{"formula": "TiCl3", "case": "sheet, +2% uniaxial strain along a shortest lattice vector", "xc": "DFT-PBEsol", "net moment [μB per atom]": 0.00}
{"formula": "N2O", "sg": "Pnma", "case": "at 8 GPa", "xc": "DFT (LDA)", "remark": "doubtful", "hole mass (harmonic mean over directions) [m_e]": 3.060}
{"formula": "Bi2S3", "sg": "P31c", "case": "+1.6% biaxial strain in the (0001) plane, other dimensions held", "xc": "DFT (r2SCAN)", "computed smallest direct gap [eV]": 1.394, "expt.": "Bi2S3 (Pnma): smallest direct gap = 1.7 eV (electrodeposited film)"}
{"formula": "In2Ga3Al3As8", "sg": "P3m1", "case": "-1.6% biaxial strain in the (10-10) plane", "xc": "PET-OMat-S (machine-learned potential)", "energy relative to the unstrained cell [meV/atom]": 4.942, "mean in-plane stress, positive in tension [GPa]": -2.006}
{"formula": "trigonal Al2Ca2Te5", "sg": "P-3m1", "case": "-1.6% biaxial strain in the (0001) plane", "xc": "r²SCAN+D3(BJ)", "computed smallest direct gap [eV]": 0.957}
{"formula": "trigonal F2O6P2Si", "sg": "P-3", "case": "-1.5% biaxial strain in the (0001) plane", "xc": "HSE06+D3", "computed band gap [eV]": 8.65}
{"formula": "hexagonal diamond Si", "case": "+1.5% shear strain between [0001] and [1-100]", "xc": "GFN1-xTB (tight binding)", "remark": "doubtful", "mean electron mass [electron masses]": 0.34, "expt.": "unstrained Si (Fd-3m): electron mass = 0.26 mₑ (a conductivity mass)"}
{"formula": "rhombohedral BaCoLa2O12SrTe2", "sg": "R3", "xc": "r²SCAN50", "largest spin moment on one atom [μB]": 2.817}
{"formula": "monoclinic Al3AsS3", "sg": "Cm", "xc": "MS2", "remark": "doubtful", "mean electron mass [electron masses]": 0.41}
{"formula": "tetragonal CuHf5Mn4", "sg": "P4/mmm", "case": "+2.4% uniaxial strain along [110]", "xc": "DFT-PBEsol", "volume [Å³ per atom]": 15.6}
{"formula": "WInOBr4", "sg": "C2/m", "case": "-3% biaxial strain in the (100) plane", "xc": "rev-vdW-DF2", "density of states within about 0.2 eV of the Fermi level [states/eV per atom]": 0.796, "mean in-plane stress, positive in tension [GPa]": -5.201}
{"formula": "monoclinic ordered Ga0.375Al0.625P0.125As0.875", "sg": "Pm", "case": "-1.6% uniaxial strain along [001]", "xc": "DFT-PBEsol", "computed band gap [eV]": 0.94}